compound; symmetry; system; theory; remark; result; experiment
VIrCo; P63/mmc; +0.75% biaxial strain in the (0001) plane; HSE; without LO-TO splitting; top optical phonon 280 cm-1; -
TiNi2Al3; P4/mmm; -; HSE; -; density of states within about 0.2 eV of the Fermi level 0.346 states/eV per atom; -
tetragonal YScO₂S; P4mm, no. 99; -; GGA-PBEsol; -; static permittivity 13.7; -
tetragonal Mg₂ZnO₃; I4/mmm, no. 139; ε_[110] = +1.2%, uniaxial; r²SCAN; -; mean transverse strain -0.330 %; -
orthorhombic AuGe₂SiP₄; Fmm2, no. 42; -; r²SCAN; doubtful: the cell's symmetry or starting geometry may have kept it from a lower structure; density of states within about 0.2 eV of the Fermi level 0.309 states/eV per atom; -
trigonal Si₅C; P3m1, no. 156; -; HSEsol; -; computed band gap 0.00 eV; -
tetragonal AgCu; P4/mmm, no. 123; -; PET-OMAD-S (machine-learned potential); -; "elastic constant C44 68.70 GPa; Poisson's ratio (Hill average) 0.357; longitudinal speed of sound in a polycrystal 4.283 km/s; transverse speed of sound in a polycrystal 2.019 km/s; elastic Debye temperature 280.5 K"; -
tetragonal Fe₅NiGa₂; I4/mmm, no. 139; -; r2SCAN+rVV10; -; volume 11.8 Å³/atom; -
ceria (cerium dioxide); Fm3̄m, no. 225; under biaxial strain of +1.5% in the (111) plane; GGA-PBEsol; -; "energy relative to the unstrained cell 4.073 meV/atom; mean in-plane stress, positive in tension 3.518 GPa"; -
hexagonal BaGeP; P6̄m2, no. 187; -; PET-MAD-S 1.6 (machine-learned potential); -; volume 26.6 Å³/atom; -
tetragonal Sc₂MoGa₅; I4mm, no. 107; -; r²SCAN; -; volume 16.6 Å³/atom; -
rhombohedral AuRhTe₂; R3̄m, no. 166; -; AM05; -; "density of states within about 0.2 eV of the Fermi level 0.219 states/eV per atom; mean Fermi velocity 3.732 10⁵ m/s"; -
B1 yttrium monoselenide; -; -; GGA-PBEsol; -; "lattice constant a 5.692 Å; density 6.047 g/cm³; mean distance to the nearest neighbour 2.846 Å; mean distance from Y to its 6 nearest neighbours 2.846 Å"; a = 5.75 Å (diffraction)
3R-MoTe2; R3m; +3% biaxial strain in the (0001) plane; r2SCAN+rVV10; -; computed band gap 0.45 eV; unstrained MoTe2 (P63/mmc): band gap = 1.0 eV (single crystal, resistivity versus temperature)
tetragonal ordered Ga₀.₅Al₀.₅N; P4/nmm, no. 129; at 4 GPa; DD-RSH-CAM; -; computed band gap 4.15 eV; -
Sr2AlTaO6; R-3; on the lattice of Ca2AlTaO6; HSE; -; computed smallest direct gap 5.374 eV; -